First-principles data

* MoWO$_5$ in #38: r2SCAN+rVV10 computed band gap 0.0 eV
* Ni4GeSi3 in Pm, +1.5% uniaxial strain along [001], other dimensions held: r2SCAN+rVV10 computed band gap 0.0 eV
* Pb$_2$HfTiO$_6$ in #99: SevenNet-l3i5 (machine-learned potential) average volume per atom 14 Å³/atom
* fcc Ni, ↑↓↑↓ spin stacking of (001) planes: LDA (remark: doubtful) DOS near E$_F$ (about ±0.4 eV) 2.052 states/eV per atom
* HfTi2MoN4 in P3m1, at 6 GPa: GGA-PBE unit-cell edge length a 2.952 angstrom, lattice constant c 10.66 angstrom, density 8.793 g/cm^3, mean distance to the closest neighbouring atom 2.137 angstrom, shortest N–neighbor distance in the first coordination shell 2.101 angstrom, d$_{max}$ from N to its first coordination shell 2.279 angstrom
* chalcopyrite MgSiN$_2$: PBE+D3(BJ) relative total energy (Pna21 phase taken as zero) 26.52 meV/atom
* ordered Sn$_{0.5}$Si$_{0.5}$O$_2$ in #12, -2% (100) biaxial strain: LDA (remark: doubtful) hole effective mass m$_h$* harmonically averaged over directions 2.578 m_0
* AgAl in #156: EAM (force field) (remark: doubtful: it relaxed to a cell whose proportions differ from the given one's by over 8%) average volume per atom 17 Å³/atom [lab value: AgAl (R-3m): volume = 17.18 Å³/atom (diffraction)]
* ThCr2Si2-type BaRh$_2$As$_2$: AM05 average volume per atom 21 Å³/atom
* HfZrSiGeTe$_8$, 2D sheet, at the lattice parameters of HfTiSiGeTe$_8$: GGA-PBE (remark: doubtful) E$_{vac}$ − E$_{VBM}$ 4.6 eV
* TaMoCN in #156, strained +2.4% in shear between [0001] and [1-100]: GGA-PBEsol DOS near E$_F$ (about ±0.2 eV) 0.259 states/eV per atom, ⟨v$_F$⟩ 3.645 10⁵ m/s, strain energy 5.116 meV/atom, σ$_{shear}$ 6.531 GPa
* CaF2 in Fm-3m: MACE-MPA-0 (machine-learned potential) average volume per atom 14 Å³/atom [lab value: volume = 13.50 Å³/atom (100 K, diffraction)]
* Cr$_2$FeCoO$_6$ in #146: SevenNet-0 (machine-learned potential) elastic constant C$_{44}$ 39.66 GPa
* IrCo$_3$ in #187: SCAN DOS near E$_F$ (about ±0.2 eV) 0.878 states/eV per atom, ⟨v$_F$⟩ 3.433 10⁵ m/s, spin polarization around the Fermi energy -34.39 %, largest atomic spin magnetic moment 1.920 Bohr magnetons
* RuCoSi4 in R-3m: GGA-PBEsol unit-cell edge length a 3.741 angstrom, lattice constant c 20.21 angstrom, density 5.537 g/cm^3, mean distance to the closest neighbouring atom 2.302 angstrom
* ordered InSe$_{0.5}$S$_{0.5}$ in #160: r2SCAN+D3(BJ) CBM effective mass 0.15 m_0